Simulation summary

- wurtzite AlN in P63mc, -0.5% biaxial strain in the (0001) plane: PBEsol volume 10 Å³ per atom; vs observed: unstrained AlN (P63mc): volume = 10.43 Å³/atom (diffraction)
- SnPtSe4, sheet, +2.4% biaxial strain in its plane: rev-vdW-DF2 ionization energy 5.8 eV